We ran PET-OMat-S (machine-learned potential) on hexagonal Ag6 In1 Sb1 [P$\bar{6}$m2, no. 187] and found that its lowest optical phonon at the zone centre (negative if imaginary) is 39.81 cm⁻¹. We ran TASK on rhombohedral Al3 As4 In2 Sb1 [R3m, no. 160] and found that its mean electron effective mass is 0.11 m_e. We ran HSE06 on ZrSi2-type hafnium disilicide (at 8 GPa) and found that its volume is 15.3 Å³/atom. As measured, HfSi2 (Cmcm) at ambient pressure has a volume of 16.23 Å³/atom (diffraction). When orthorhombic As1 B3 P1 Sb1 [Imm2, no. 44] is calculated with OFR2, the formation energy is 0.01 eV/atom.